HgZnSSe in P63mc | HSE06 | computed minimum direct band gap: 1.254 eV | median energy of optical excitations: 6.136 eV
LiH3O2 in C2/m, +0.75% biaxial strain in the (001) plane | HSE06+D3 | computed minimum direct band gap: 7.022 eV | directionally averaged hole effective mass (harmonic mean): 3.276 m_0 | strain energy per atom: 0.020 meV per atom | ⟨σ∥⟩ (tension positive): 0.471 GPa
Al5BNP3As2 in Pm, +1% biaxial strain in the (100) plane | TM (remark: doubtful: the gap is so narrow that the bands may be crossed or inverted) | computed minimum direct band gap: 0.103 eV
Ag4Al3GaTe8 in Cm, -3% uniaxial strain along [001] | HSE06 (remark: doubtful) | computed minimum direct band gap: 0.468 eV
HgCd4S2Te3 in Cm | HSE06 | computed minimum direct band gap: 1.029 eV
CaBa4Te5 in R-3m, +3% biaxial strain in the (0001) plane | HSE06 | computed minimum direct band gap: 2.753 eV | strain energy per atom: 11.22 meV per atom | ⟨σ∥⟩ (tension positive): 1.400 GPa
ZrSe3 in P2_1/m, +1.6% uniaxial strain along [001], other dimensions held | HSE06+D3 | computed minimum direct band gap: 1.356 eV | strain energy per atom: 0.398 meV per atom | tension-positive uniaxial stress: 0.397 GPa
Ca2LaCuSe4 in Cmmm | PBEsol+D3 | computed minimum direct band gap: 1.441 eV
Zn2Cd2RbAs3 in P-4m2, on the lattice of RbMg2Zn2As3 | HSE06 | computed minimum direct band gap: 1.096 eV
Pb2CdSn2S5 in R3m | HSE06 | computed minimum direct band gap: 0.597 eV
AgLi2AsSeS3 in Cm, +2.4% biaxial strain in the (100) plane, other dimensions held | HSE06 | computed minimum direct band gap: 2.759 eV | strain energy per atom: 5.860 meV per atom | ⟨σ∥⟩ (tension positive): 1.805 GPa
Sc2MgS4 in Fd-3m, -1.5% uniaxial strain along [001] | GLLB-SC | computed minimum direct band gap: 3.284 eV [experiment: unstrained Sc2MgS4 (Fd-3m): band gap 3.0 eV (powder, 300 K, optical)]
RbLi2SbCl6 in R-3 | DD-RSH-CAM | computed minimum direct band gap: 5.540 eV
Al2In2PbSrTe8 in P422 | HSE06 | computed minimum direct band gap: 1.650 eV | directionally averaged hole effective mass (harmonic mean): 0.575 m_0
PtSn2S3Se3 in P3m1, -0.5% uniaxial strain along [1-100] | TPSSh | computed minimum direct band gap: 1.814 eV
HfCdF6 in R-3 | TM | computed minimum direct band gap: 6.251 eV